Computed values

* CdO (cadmium monoxide) (P6_3/m, hexagonal): DFT-PBEsol ΔHf -0.94 eV atom⁻¹; vs experiment: CdO (Fm-3m): formation enthalpy -258.4 kJ/mol (298 K, Kubaschewski thermochemical tables)
* Li3AgI4 (I-42m, tetragonal): DFT-PBEsol wavenumber of the lowest-lying optical phonon at the Brillouin zone centre (negative if imaginary) 34.49 cm^-1, direction-averaged optical dielectric constant 3.728, mean long-wavelength refractive index 1.931, Δn (ne − no) -0.003
* VWPt2 (Cmmm): DFT-r2SCAN density ρ 17.68 g cm⁻³, mean nearest-neighbor separation 2.693 Å, a 5.385 Å, lattice parameter b 8.089 Å, cell length c 2.695 Å, average of the 12 shortest interatomic distances from the Pt site 2.750 Å
* LaCu2Ga3 (P6/mmm), +1.6% biaxial strain in the (10-10) plane: TM density of states N(E) averaged over approximately EF ± 0.2 eV 0.289 states/eV per atom, E_strained − E_unstrained 5.067 meV atom⁻¹, direction-averaged in-plane stress σip (positive for tension) 3.287 GPa
* delta1-molybdenum mononitride: DFT-r2SCAN (remark: without LO-TO splitting) ω_max(Γ) 503 cm^-1
* AgAl2O3I (Cm): DFT-PBEsol density of states N(E) averaged over approximately EF ± 0.2 eV 0.074 states/eV per atom
* B2Al2N3As (Cmm2, orthorhombic): DFT-HSE06 wavenumber of the lowest-lying optical phonon at the Brillouin zone centre (negative if imaginary) -367.4 cm^-1
* In5GaAs2Bi4 (C2, monoclinic): GAM density of states N(E) averaged over approximately EF ± 0.4 eV 0.170 states/eV per atom
* As3S3O2 (I4/mmm, tetragonal): r2SCAN+D3(BJ) density ρ 4.604 g cm⁻³, mean nearest-neighbor separation 2.188 Å, a 3.579 Å, cell length c 39.76 Å, mean distance between the As site and its first-shell neighbors 2.261 Å
* InCu (P6_3/mmc, hexagonal): DFT-PBEsol ΔHf 0.04 eV atom⁻¹
* V2TiSiC4 (P3m1), +2.25% uniaxial strain along [0001]: MS-PBEl calculated VBM–CBM gap 0.00 eV
* B2 MnPd (Pm-3m, cubic): r2SCAN+rVV10 (remark: not the ground state; doubtful) Fermi velocity averaged over the Fermi surface 5.438 10⁵ m/s